DFT results

Formula  Symmetry  Case  Functional  Remark  Result  experiment
Ba$_2$ZrTiO$_6$  Fm-3m, cubic  at 10 GPa  r2SCAN0  -  calculated E$_g$ (direct) 5.052 eV  -
TiSiC$_2$  P6$_3$mc, hexagonal  +3% biaxial strain in the (0001) plane  DFT (LDA)  -  mean atomic volume 11.8 Å³/atom  -
InAlO$_3$  I4/mcm, tetragonal  on the lattice of YAlO3  SevenNet-0 (machine-learned potential)  -  lowest optical phonon frequency at Γ (imaginary shown as negative) -278.5 cm-1  -
FePdCo$_2$  I4/mmm, tetragonal  -2.4% biaxial strain in the (001) plane  EAM (force field)  -  E(ε) − E(0) 5.806 meV per atom; ⟨σ$_∥$⟩ (tension positive) -3.414 GPa  -
In$_2$GaAlO$_6$  P-6m2, hexagonal  -3% biaxial strain in the (0001) plane  DFT (PBE)  -  calculated E$_g$ (direct) 2.168 eV  -
PbGeS$_2$  Pmc2$_1$, orthorhombic  -1% uniaxial strain along [100]  rev-vdW-DF2  -  E(ε) − E(0) 0.389 meV per atom; σ (uniaxial, tension positive) -0.507 GPa  -
ordered RbCl$_{0.5}$Br$_{0.5}$  P4/mmm, tetragonal  +3% biaxial strain in the (001) plane, other dimensions held  GW (G0W0 from PBE)  -  calculated band gap 6.34 eV  -
HfTi3O8  Cm  -  PBE0  -  calculated band gap 4.26 eV  -
Mn$_2$P  P-62m, hexagonal  spins ferromagnetic  DFT (PBE)  -  electronic DOS in a window of about ±0.2 eV centered on the Fermi energy 0.876 states/eV per atom; spin polarization P close to the Fermi level 48.65 %; max. atomic spin moment m$_s$ 2.642 μB  Mn2P (P-62m): ordered moment 0.84 μB (powder, for Mn, neutron diffraction)
Ge3Si  P-6m2  -2% uniaxial strain along [0001]  Tersoff (force field)  without LO-TO splitting  top zone-centre optical mode 516 cm-1  -
GeTi$_3$O$_8$  Pmmm, orthorhombic  on the lattice of GeSn3O8  DFT (PBE)  -  harmonic mean of the directional hole effective masses 2.106 m_0  -
Tl$_4$CuCrF$_8$  P4/mmm, tetragonal  -  PBE+U  -  mean atomic volume 18.3 Å³/atom  -
GaAlNP  Cm, monoclinic  +1.6% biaxial strain in the (001) plane  DFT (r2SCAN)  -  unit-cell edge length a 13.21 angstrom; cell length b 3.556 angstrom; lattice parameter c 8.170 angstrom; density ρ 3.828 g/cm³; average nearest-neighbor distance 2.066 angstrom; shortest center-to-vertex distance in the P coordination polyhedron 2.244 angstrom  -
Si2CGe  P-4m2  +2% biaxial strain in the (001) plane  LDA (VWN)  -  electronic DOS in a window of about ±0.2 eV centered on the Fermi energy 0.149 states/eV per atom  -
BiSbI$_6$  -  two-dimensional crystal  DFT (r2SCAN)  -  lowest optical phonon frequency at Γ (imaginary shown as negative) 30.25 cm-1  -
PbCdTe$_2$  Cm, monoclinic  -  DFT (LDA)  -  mean atomic volume 29.5 Å³/atom  -
K$_3$Sb$_2$Cl$_9$  P321, trigonal  -1.5% biaxial strain in the (0001) plane  DFT (PBEsol)  -  mean atomic volume 31.4 Å³/atom  -
ordered W$_{0.5}$Mo$_{0.5}$O$_3$  P6/mmm, hexagonal  -  PET-OMAD-S (machine-learned potential)  -  bulk modulus B 171 GPa  -
WReS3Te  P3m1  -  PBE+D3(BJ)  -  mean atomic volume 19.1 Å³/atom  -
FeSi-type RuSi  P213  -  WC  -  mean atomic volume 13.0 Å³/atom  -
HfSnS$_4$  C2/m, monoclinic  -  DFT (LDA)  -  electronic DOS in a window of about ±0.4 eV centered on the Fermi energy 0.150 states/eV per atom  -
TaNb$_3$V$_2$C$_6$  C2/m, monoclinic  +1.6% uniaxial strain along [010]  PET-MAD-S 1.6 (machine-learned potential)  -  mean atomic volume 10.6 Å³/atom  -
RhNiCu  P3m1  on the lattice of CoNiCu  DFT (PBEsol)  -  magnetization M 0.29 μB per atom  -
Ge$_2$PBr  -  two-dimensional crystal, -2% biaxial strain in its plane  DFT (LDA)  -  valence band maximum below the vacuum level 5.49 eV  -